Cs3Sb in P63/mmc by r²SCAN => volume 56.3 Å^3/atom
Al3GaN4 in P-4m2, +1% axial strain in the [001] direction by GGA-PBEsol => unit-cell parameter a 3.109 Å, lattice parameter c 8.883 Å, ρ_calc 3.998 g/cm3, average nearest-neighbor distance 1.903 Å, shortest Al–neighbor distance in the first coordination shell 1.894 Å, longest Al–X distance (X = first-shell neighbor) 1.902 Å
tetragonal BaO2 in I4/mmm, -1.2% biaxial strain in the (001) plane by GGA-PBEsol => strain-induced change in total energy 3.274 meV/atom, ⟨σ_∥⟩ (tension positive) -2.497 GPa
zinc blende CdTe by HSE06@PBE => computed minimum direct band gap 1.436 eV; vs measured: band gap 1.56 eV (0 K)
CaBr2 in Pnnm, on the lattice of CaCl2 by PBE0@PBE => computed minimum direct band gap 6.537 eV
Au2Lu in I4/mmm by GGA-PBEsol => bulk modulus 127 GPa
TeS3 in R-3c by r²SCAN => computed bandgap energy 0.00 eV
In3BN4 in R-3m by GFN1-xTB (tight binding) => volume 12.3 Å^3/atom
Zn2SSe in P-4m2, +3% biaxial strain in the (001) plane by GGA-PBEsol => wavenumber of the lowest-lying optical phonon at the Brillouin zone centre (negative if imaginary) 79.42 cm-1, orientationally averaged electronic relative permittivity ε_r,∞ 6.836, isotropically averaged refractive index n(λ → ∞) 2.615
Al2CuPt in P3m1 by GGA-PBEsol (remark: without LO-TO splitting) => highest-frequency Γ mode without LO–TO splitting 367 cm-1
B1 TiC by GGA-PBE => volume 10.2 Å^3/atom; vs measured: volume 10.13 Å³/atom (diffraction)
B2 AlCo in Pm-3m by GGA-PBEsol => electrical resistivity at 300 K 3.8 μΩ-cm; vs measured: resistivity 14 μΩ cm (295 K)